Computed values

Task: estimate the r2SCAN result for LaNiGa2 (space group Cmmm, no. 65) (at a pressure of 9 GPa).
Answer: average volume per atom 18.1 Å³ per atom

Q: What does SevenNet-l3i5 (machine-learned potential) give for Al5PAs3Sb (space group R3m, no. 160)?
A: The average volume per atom is 24.2 Å³ per atom.

Task: estimate the rev-vdW-DF2 result for AsI3 (space group R-3, no. 148) (at a pressure of 1 GPa).
Answer: average volume per atom 34.8 Å³ per atom
As measured, AsI3 (R-3) at ambient pressure has a volume of 40.19 Å³/atom (diffraction).

Q: What does PBE+U give for YCr2SbO6 (space group C2/c, no. 15)?
A: The average volume per atom is 12.7 Å³ per atom.

Q: What does PBEsol give for TiCoAl2 (space group Pmn2_1, no. 31)?
A: The average volume per atom is 13.6 Å³ per atom.

Task: estimate the PBE result for GeBiSbSe4 (space group I-4m2).
Answer: average volume per atom 27.4 Å³ per atom

Q: What does optB88-vdW give for ScInN2 (space group R-3m, no. 166)?
A: The average volume per atom is 12.2 Å³ per atom.

Q: What does PET-OMat-S (machine-learned potential) give for grattarolaite (Fe3PO7) (space group R3m) (-2.25% biaxial strain in the (0001) plane) (remark: not the ground state)?
A: The average volume per atom is 11.9 Å³ per atom.
As measured, unstrained Fe3PO7 (R3m) has a volume of 11.54 Å³/atom (diffraction).

Q: What does PET-OMat-S (machine-learned potential) give for hexagonal La2O2S (space group P-3m1, no. 164)?
A: The average volume per atom is 19.9 Å³ per atom.
When it is measured, the volume is 19.70 Å³/atom (diffraction).

Q: What does PBE give for Mn4Te3Se (space group Pm-3m, no. 221) (remark: not the ground state)?
A: The average volume per atom is 22.7 Å³ per atom.

Task: estimate the PBEsol result for wurtzite AlP (space group P63mc).
Answer: average volume per atom 20.5 Å³ per atom

Q: What does MACE-MPA-0 (machine-learned potential) give for Sn2GeSiO8 (space group Cmmm) (-2.4% uniaxial strain along [001])?
A: The average volume per atom is 10.6 Å³ per atom.

Q: What does PBE give for HfSi3O8 (space group Fmm2)?
A: The average volume per atom is 21.1 Å³ per atom.

Task: estimate the r2SCAN result for cubic In2Ge2O7 ((001) biaxial strain, ε = +1.2%).
Answer: average volume per atom 10.7 Å³ per atom
Experiment gives unstrained In2Ge2O7 (C2/m) a volume of 12.73 Å³/atom (300 K, diffraction).

Task: estimate the GFN1-xTB (tight binding) result for InGa2AlP4 (space group Cm, no. 8).
Answer: average volume per atom 22.9 Å³ per atom

Q: What does SevenNet-l3i5 (machine-learned potential) give for MgLa2O4 (space group I4/mmm)?
A: The average volume per atom is 13.8 Å³ per atom.